Calculated properties

With r2SCAN+rVV10, we obtain for a free-standing 2D crystal of trigonal Si1 Sn1 Te3 (space group P-31m, trigonal) (1 layer thick) a work function of 5.0 eV. In the lab, Mn (I-43m) shows a work function of 4.1 eV (photoelectric). With GGA-PBEsol, we obtain for the (10-11) surface of Mn (space group R-3m) (10.6 Å film) (remark: doubtful) a work function of 4.8 eV. Calculations on the tetragonal Eu1 Ga4 (100) surface (space group I4/mmm, tetragonal) (t_film = 8.6 Å) with HISS yield a work function of 4.1 eV. Calculations on the hexagonal Ge2 Ni6 Si1 (10-10) surface (space group P-62m, hexagonal) (t_film = 5.6 Å) with optPBE-vdW yield a work function of 5.0 eV. Calculations on the trigonal Ga2 La1 Si2 (11-20) surface (space group P-3m1, trigonal) (t_film = 12.8 Å) with r²SCAN yield a work function of 3.8 eV. Calculations on the (101) surface of CoPt4Ni (space group P4/mmm) (10.5 Å film) with HSE yield a work function of 4.8 eV. Calculations on the hexagonal Ga1 Pt1 Sr1 (11-20) surface (space group P-6m2, hexagonal) (t_film = 6.5 Å) with r²SCAN yield a work function of 3.2 eV. Calculations on the monoclinic Co3 Ru2 (100) surface (space group C2/m, monoclinic) (t_film = 3.6 Å) with LDA yield a work function of 5.1 eV. Calculations on the tetragonal Cu1 Rh1 Sb2 Sr1 (100) surface (space group P4/nmm, tetragonal) (t_film = 4.5 Å) with WC yield a work function of 3.3 eV. Calculations on a (110) film of TiW2Mn (about 9 Å thick) with GGA-PBEsol yield a work function of 4.8 eV. Calculations on the (11-20) surface of CoCu3 (space group P-6m2) (7.5 Å film) with HSE yield a work function of 4.3 eV. With GGA-PBEsol, we obtain for the orthorhombic Fe1 P1 Re1 (010) surface (space group Pnma, orthorhombic) (t_film = 3.7 Å) a work function of 3.9 eV. With HSE12s, we obtain for the (10-10) surface of Zr2V3Ir (space group P63/mmc) (13.3 Å film) a work function of 3.5 eV. With GGA-PBEsol, we obtain for the rhombohedral Ir3 Ru1 (11-20) surface (space group R-3m, rhombohedral) (t_film = 5.4 Å) a work function of 5.0 eV. Calculations on the (11-20) surface of MgV4AlC2 (space group P-6m2) (4.4 Å film) with HSE yield a work function of 3.8 eV. With LDA, we obtain for the (100) surface of Mg2YGa4 (space group C2/c) (8.1 Å film) a work function of 4.1 eV. Calculations on the orthorhombic Ir6 Mg5 Ti1 (001) surface (space group Immm, orthorhombic) (t_film = 19.5 Å) with r2SCAN+D3(BJ) yield a work function of 4.2 eV. With HSE, we obtain for the (100) surface of CoCuAl (space group P21/m) (7.7 Å film) a work function of 4.5 eV. Calculations on the tetragonal Ga1 In1 Te2 (101) surface (space group I4/mcm, tetragonal) (t_film = 10.4 Å) with r²SCAN yield a work function of 4.3 eV. With HSE, we obtain for the (100) surface of VPd7 (space group I4/mmm) (7.7 Å film) a work function of 4.9 eV. When Li (Im-3m) is measured, the work function is 2.93 eV. With BLYP, we obtain for the 9R metallic lithium (0001) surface (t_film = 5.0 Å) a work function of 3.0 eV. With r²SCAN, we obtain for the (110) surface of SnTe3 (space group P4/mmm) (15.7 Å film) (remark: doubtful) a work function of 4.6 eV. Calculations on the rhombohedral O1 Si1 Y1 (11-20) surface (space group R-3m, rhombohedral) (t_film = 5.6 Å) with EV93 (remark: doubtful) yield a work function of 3.1 eV. Calculations on the cubic Fe1 Mn1 Ti2 (110) surface (space group Fm-3m, cubic) (t_film = 4.1 Å) with GGA-PBEsol yield a work function of 4.3 eV. Calculations on a (110) film of CaLaS2 (about 12 Å thick ({100} on the underlying cubic axes), with Sr for the outermost Ca) with GGA-PBEsol yield a work function of 1.9 eV. With SG4, we obtain for a thin (100)-oriented layer of Ca1 Mg1 Pd1 (≈14 Å thick, Mg → Sn substitution at the outermost Mg sites) a work function of 3.9 eV. Calculations on the (100) surface of MnCo5Ga2 (space group I4/mmm) (8.0 Å film) with HSE (remark: doubtful) yield a work function of 4.5 eV. Calculations on the orthorhombic Hf1 N5 Ti2 Zr2 (010) surface (space group Immm, orthorhombic) (t_film = 8.9 Å) with WC yield a work function of 2.3 eV. Calculations on the cubic Ir1 Sn2 (311) surface (space group Fm-3m, cubic) (t_film = 7.7 Å) with r2SCAN+SOC yield a work function of 4.6 eV. Calculations on the tetragonal Nb1 Sb1 Si1 (101) surface (space group P4/nmm, tetragonal) (t_film = 6.6 Å) with HISS yield a work function of 4.8 eV. Calculations on the monoclinic Ru1 Si1 Ta1 (010) surface (space group P2_1/m, monoclinic) (t_film = 5.6 Å) with r²SCAN yield a work function of 4.6 eV. Calculations on the tetragonal Cr1 O4 Sn1 (100) surface (space group I-4m2, tetragonal) (t_film = 3.8 Å) with GGA-PBEsol yield a work function of 5.8 eV.